CdHfO3 (R3c) | MACE-MPA-0 (machine-learned potential) | cell volume per atom: 13.0 Å^3/atom
Pt2NiGa (P4/mmm) | LDA (VWN) | density of electronic states g(E) within roughly 0.2 eV on either side of the Fermi level: 0.953 states/eV per atom | average Fermi velocity: 2.707 10⁵ m/s | max. atomic spin moment m_s: 0.000 μB
Ga2Si4O11 (P-1) | r²SCAN+D3(BJ) (remark: doubtful) | hole eff. mass (directional harmonic avg.): 5.885 m_0
ScInSnAl (P-1) | PBEsol | cell volume per atom: 20.9 Å^3/atom
PbTi2O5 (Pmmn) | r2SCAN | heat of formation: -2.81 eV/atom
MgLaCuP2 (P3m1) | PBEsol | elastic tensor component C13: 54.75 GPa | elastic tensor component C33: 130.8 GPa | elastic tensor component C44: 41.36 GPa | Hill-averaged Poisson ratio: 0.270 | polycrystalline longitudinal sound velocity: 5.463 km s⁻¹ | isotropic aggregate V_S: 3.066 km s⁻¹
KNbTe2 (P63/mmc) | r2SCAN | crystal density: 5.668 g/cc | average nearest-neighbour interatomic distance: 2.987 angstrom | lattice parameter a: 3.871 angstrom | lattice parameter c: 17.49 angstrom | average Te-site bond length (3 nearest neighbors): 2.832 angstrom
In2Al5As5Bi2 (R3m) | PET-MAD-S 1.6 (machine-learned potential) | bulk modulus: 57 GPa
dolomite-type SrMgC2O6, under biaxial strain of +2% in the (0001) plane | PBEsol (remark: without LO-TO splitting) | maximum zone-center phonon frequency (no LO-TO splitting): 1423 cm⁻¹
In2O3 (Pnma) | r2SCAN | crystal density: 7.777 g/cc | average nearest-neighbour interatomic distance: 2.132 angstrom | lattice parameter a: 5.732 angstrom | b-axis length: 3.162 angstrom | lattice parameter c: 13.08 angstrom | mean interatomic distance between indium and its 7 nearest neighbouring atoms: 2.292 angstrom; vs experiment: In2O3 (cubic, Ia-3): density = 7.18 g/cm³ (298 K)
AuInGeO4 (I-4) | PBEsol+U | density of electronic states g(E) within roughly 0.2 eV on either side of the Fermi level: 0.373 states/eV per atom
SrOs2O6 (P-31m) | HSE12 | computed lowest direct bandgap: 0.479 eV
MgSn (Pm-3m), at the lattice parameters of InSn | PBEsol | density of electronic states g(E) within roughly 0.2 eV on either side of the Fermi level: 0.507 states/eV per atom | isotropically averaged Drude plasma energy: 9.438 eV | ρ_0λ averaged over transport directions: 7.525 10⁻¹⁶ Ω m²
MgS (P63mc) | HISS | computed VBM–CBM gap: 5.09 eV
RbInC2O6 (R-3) | HSE06 (remark: doubtful) | effective mass of electrons: 0.83 m_0
CaCu4P2 (R-3m), under biaxial strain of +0.5% in the (0001) plane | r2SCAN | lowest optical-branch frequency at the BZ center (negative for an imaginary mode): 72.08 cm⁻¹
Ac2AlInTe4 (Pm) | PBEsol (remark: doubtful) | static dielectric constant κ: 29.6
Sc2AsSe (R-3m) | PBEsol (remark: without LO-TO splitting) | maximum zone-center phonon frequency (no LO-TO splitting): 263 cm⁻¹
Mg3BN3 (P63/mmc), under biaxial strain of -1.5% in the (0001) plane | r2SCAN | cell volume per atom: 12.1 Å^3/atom; vs experiment: unstrained Mg3BN3 (P63/mmc): volume = 12.46 Å³/atom (diffraction)
InAlP2 (P-4m2), under biaxial strain of +1% in the (001) plane | PBEsol | computed lowest direct bandgap: 1.631 eV; vs experiment: Al0.5In0.5P (alloy, F-43m): smallest direct gap = 2.69 eV (film, 5 K)
Li4SrBi2 (R-3m) | PBEsol | elastic tensor component C13: 8.77 GPa | elastic tensor component C33: 59.57 GPa | elastic tensor component C44: 17.66 GPa | Hill-averaged Poisson ratio: 0.177 | polycrystalline longitudinal sound velocity: 3.370 km s⁻¹ | isotropic aggregate V_S: 2.110 km s⁻¹
La4Mg3Ga (R-3m) | r²SCAN+SOC | density of electronic states g(E) within roughly 0.2 eV on either side of the Fermi level: 1.055 states/eV per atom
ScSnIO6 (P312) | r2SCAN (remark: without LO-TO splitting) | maximum zone-center phonon frequency (no LO-TO splitting): 649 cm⁻¹
ScNbCo4 (F-43m) | vdW-DF-cx | heat of formation: -0.27 eV/atom
Y4P3Sb (Cmmm) | PBEsol | cell volume per atom: 23.6 Å^3/atom
CSi3 (Fmm2) | r2SCAN | crystal density: 2.589 g/cc | average nearest-neighbour interatomic distance: 1.943 angstrom | lattice parameter a: 3.388 angstrom | b-axis length: 8.819 angstrom | lattice parameter c: 8.267 angstrom | average C-site bond length (4 nearest neighbors): 1.948 angstrom
Mg2Zn3S4Se (I-4m2) | r²SCAN+D4 | hole eff. mass (directional harmonic avg.): 0.535 m_0
FeAlH6 (R-3) | PBEsol+SOC | density of electronic states g(E) within roughly 0.2 eV on either side of the Fermi level: 0.362 states/eV per atom | max. atomic spin moment m_s: 1.068 μB | highest atom-resolved orbital moment m_L in absolute value: 0.021 μB
Mg6Ga3Si2Ge (C2) | PET-OMAD-S (machine-learned potential) | cell volume per atom: 19.2 Å^3/atom
AlAs (Pa-3) | GAM | computed lowest direct bandgap: 0.300 eV; vs experiment: AlAs (phase not stated): smallest direct gap = 3.13 eV (4 K)
Cs2PtI2Br2 (Pmm2) | PBEsol | effective mass of electrons: 0.72 m_0
BaPtCdSn2 (Imm2) | r2SCAN | crystal density: 8.434 g/cc | average nearest-neighbour interatomic distance: 2.855 angstrom | lattice parameter a: 4.765 angstrom | b-axis length: 4.877 angstrom | lattice parameter c: 11.56 angstrom | average Cd-site bond length (2 nearest neighbors): 2.763 angstrom